First-principles data

Boltzmann equation in the hybrid HSE06 run on BaCu₂SnS₄ in P3₁21, temperature: 300 finished: average lattice thermal conductivity at 300 K from the Boltzmann transport equation (HSE06) = 1.53 W m⁻¹ K⁻¹, κ_L along the lowest-κ direction at 300 K (HSE06, BTE) = 1.47 W m⁻¹ K⁻¹, ratio of largest to smallest principal lattice thermal conductivity at 300 K from the phonon Boltzmann equation at the HSE06 level = 1.06, mean relative phonon linewidth at 300 K (BTE, HSE06) = 4.70 %, off-diagonal fraction κ_OD/κ_L at 300 K from phonon Boltzmann transport at the HSE06 level = 12.59 %
Boltzmann equation in the hybrid HSE06 run on CuHgMn₂O₆ in P1̄, temperature: 300, grain: 20 (remark: without scattering by spins) finished: average lattice thermal conductivity at 300 K from the Boltzmann transport equation (HSE06) = 3.40 W m⁻¹ K⁻¹, κ_L along the lowest-κ direction at 300 K (HSE06, BTE) = 2.00 W m⁻¹ K⁻¹, ratio of largest to smallest principal lattice thermal conductivity at 300 K from the phonon Boltzmann equation at the HSE06 level = 2.11, isotropically averaged κ_ph for 20 nm grains at 300 K at the HSE06 level = 1.95 W m⁻¹ K⁻¹
Boltzmann equation in the hybrid HSE06 run on CrZrO4 in C2/c, temperature: 300 (remark: without scattering by spins) finished: average lattice thermal conductivity at 300 K from the Boltzmann transport equation (HSE06) = 6.71 W m⁻¹ K⁻¹, κ_L along the lowest-κ direction at 300 K (HSE06, BTE) = 5.15 W m⁻¹ K⁻¹, ratio of largest to smallest principal lattice thermal conductivity at 300 K from the phonon Boltzmann equation at the HSE06 level = 1.60
Boltzmann equation in the hybrid HSE06 run on LiNbO3-type LiTaO₃, temperature: 300 finished: average lattice thermal conductivity at 300 K from the Boltzmann transport equation (HSE06) = 5.96 W m⁻¹ K⁻¹, κ_L along the lowest-κ direction at 300 K (HSE06, BTE) = 5.31 W m⁻¹ K⁻¹, ratio of largest to smallest principal lattice thermal conductivity at 300 K from the phonon Boltzmann equation at the HSE06 level = 1.37, mean relative phonon linewidth at 300 K (BTE, HSE06) = 3.09 %, off-diagonal fraction κ_OD/κ_L at 300 K from phonon Boltzmann transport at the HSE06 level = 7.26 %; vs observed: thermal conductivity 4.4 W/(m K) (298 K)
Boltzmann equation in the hybrid HSE06 run on perovskite RbUO₃, temperature: 300 (remark: without scattering by spins) finished: average lattice thermal conductivity at 300 K from the Boltzmann transport equation (HSE06) = 5.88 W m⁻¹ K⁻¹, κ_L along the lowest-κ direction at 300 K (HSE06, BTE) = 5.88 W m⁻¹ K⁻¹, ratio of largest to smallest principal lattice thermal conductivity at 300 K from the phonon Boltzmann equation at the HSE06 level = 1.00
Boltzmann equation in the hybrid HSE06 run on Zn₂SnGeP₄ in I4̄, temperature: 300, grain: 2 finished: average lattice thermal conductivity at 300 K from the Boltzmann transport equation (HSE06) = 33.00 W m⁻¹ K⁻¹, κ_L along the lowest-κ direction at 300 K (HSE06, BTE) = 33.00 W m⁻¹ K⁻¹, ratio of largest to smallest principal lattice thermal conductivity at 300 K from the phonon Boltzmann equation at the HSE06 level = 1.00, mean relative phonon linewidth at 300 K (BTE, HSE06) = 0.64 %, off-diagonal fraction κ_OD/κ_L at 300 K from phonon Boltzmann transport at the HSE06 level = 0.24 %, mean LTC in 2 nm grains at 300 K from Boltzmann transport calculations with the HSE06 hybrid functional = 0.847 W m⁻¹ K⁻¹
Boltzmann equation in the hybrid HSE06+D3 run on YBiSe₃ in R3m, temperature: 300 (remark: relaxed again to a volume 9% smaller than its try's) finished: average lattice thermal conductivity at 300 K from the Boltzmann transport equation (HSE06) = 3.60 W m⁻¹ K⁻¹, κ_L along the lowest-κ direction at 300 K (HSE06, BTE) = 1.68 W m⁻¹ K⁻¹, ratio of largest to smallest principal lattice thermal conductivity at 300 K from the phonon Boltzmann equation at the HSE06 level = 2.72, mean relative phonon linewidth at 300 K (BTE, HSE06) = 1.33 %, off-diagonal fraction κ_OD/κ_L at 300 K from phonon Boltzmann transport at the HSE06 level = 1.92 %
Boltzmann equation in the hybrid HSE06 run on Cr₂SnSeO₈ in Cmmm, temperature: 300 (remark: without scattering by spins) finished: average lattice thermal conductivity at 300 K from the Boltzmann transport equation (HSE06) = 31.21 W m⁻¹ K⁻¹, κ_L along the lowest-κ direction at 300 K (HSE06, BTE) = 20.06 W m⁻¹ K⁻¹, ratio of largest to smallest principal lattice thermal conductivity at 300 K from the phonon Boltzmann equation at the HSE06 level = 2.06
Boltzmann equation in the hybrid HSE06 run on B20 RuGe in P2₁3, temperature: 300 finished: average lattice thermal conductivity at 300 K from the Boltzmann transport equation (HSE06) = 11.69 W m⁻¹ K⁻¹, κ_L along the lowest-κ direction at 300 K (HSE06, BTE) = 11.69 W m⁻¹ K⁻¹, ratio of largest to smallest principal lattice thermal conductivity at 300 K from the phonon Boltzmann equation at the HSE06 level = 1.00, mean relative phonon linewidth at 300 K (BTE, HSE06) = 0.53 %, off-diagonal fraction κ_OD/κ_L at 300 K from phonon Boltzmann transport at the HSE06 level = 1.30 %
Boltzmann equation in the hybrid HSE06 run on La3GaO6 in Cmc21, temperature: 300 finished: average lattice thermal conductivity at 300 K from the Boltzmann transport equation (HSE06) = 2.73 W m⁻¹ K⁻¹, κ_L along the lowest-κ direction at 300 K (HSE06, BTE) = 2.04 W m⁻¹ K⁻¹, ratio of largest to smallest principal lattice thermal conductivity at 300 K from the phonon Boltzmann equation at the HSE06 level = 1.74, mean relative phonon linewidth at 300 K (BTE, HSE06) = 2.80 %, off-diagonal fraction κ_OD/κ_L at 300 K from phonon Boltzmann transport at the HSE06 level = 14.01 %
Boltzmann equation in the hybrid HSE06 run on Ho2CdTe4 in Fd-3m, temperature: 300 finished: average lattice thermal conductivity at 300 K from the Boltzmann transport equation (HSE06) = 2.08 W m⁻¹ K⁻¹, κ_L along the lowest-κ direction at 300 K (HSE06, BTE) = 2.08 W m⁻¹ K⁻¹, ratio of largest to smallest principal lattice thermal conductivity at 300 K from the phonon Boltzmann equation at the HSE06 level = 1.00, mean relative phonon linewidth at 300 K (BTE, HSE06) = 2.02 %
Boltzmann equation in the hybrid HSE06+D3 run on LuBiTe₃ in R3m, temperature: 300 finished: average lattice thermal conductivity at 300 K from the Boltzmann transport equation (HSE06) = 2.77 W m⁻¹ K⁻¹, κ_L along the lowest-κ direction at 300 K (HSE06, BTE) = 1.77 W m⁻¹ K⁻¹, ratio of largest to smallest principal lattice thermal conductivity at 300 K from the phonon Boltzmann equation at the HSE06 level = 1.85, mean relative phonon linewidth at 300 K (BTE, HSE06) = 1.16 %, off-diagonal fraction κ_OD/κ_L at 300 K from phonon Boltzmann transport at the HSE06 level = 2.32 %
Boltzmann equation in the hybrid HSE06 run on C-type Lu₂Si₂O₇, temperature: 300 finished: average lattice thermal conductivity at 300 K from the Boltzmann transport equation (HSE06) = 9.95 W m⁻¹ K⁻¹, κ_L along the lowest-κ direction at 300 K (HSE06, BTE) = 7.78 W m⁻¹ K⁻¹, ratio of largest to smallest principal lattice thermal conductivity at 300 K from the phonon Boltzmann equation at the HSE06 level = 1.52, mean relative phonon linewidth at 300 K (BTE, HSE06) = 1.55 %, off-diagonal fraction κ_OD/κ_L at 300 K from phonon Boltzmann transport at the HSE06 level = 2.09 %; vs observed: thermal conductivity 8.7 W/(m K) (polycrystal, 295 K, steady-state thermoreflectance)
Boltzmann equation in the hybrid HSE06 run on Cu₃VTe₂Se₂ in Cmm2, temperature: 300 finished: average lattice thermal conductivity at 300 K from the Boltzmann transport equation (HSE06) = 4.51 W m⁻¹ K⁻¹, κ_L along the lowest-κ direction at 300 K (HSE06, BTE) = 4.34 W m⁻¹ K⁻¹, ratio of largest to smallest principal lattice thermal conductivity at 300 K from the phonon Boltzmann equation at the HSE06 level = 1.07, mean relative phonon linewidth at 300 K (BTE, HSE06) = 1.44 %, off-diagonal fraction κ_OD/κ_L at 300 K from phonon Boltzmann transport at the HSE06 level = 1.06 %
Boltzmann equation in the hybrid HSE06 run on Zn₄BeS₅ in I4̄, temperature: 300 finished: average lattice thermal conductivity at 300 K from the Boltzmann transport equation (HSE06) = 17.86 W m⁻¹ K⁻¹, κ_L along the lowest-κ_L direction (HSE06, 300 K) = 17.4 W m⁻¹ K⁻¹, ratio of largest to smallest principal lattice thermal conductivity at 300 K from the phonon Boltzmann equation at the HSE06 level = 1.04, mean relative phonon linewidth at 300 K (BTE, HSE06) = 0.90 %, off-diagonal fraction κ_OD/κ_L at 300 K from phonon Boltzmann transport at the HSE06 level = 1.00 %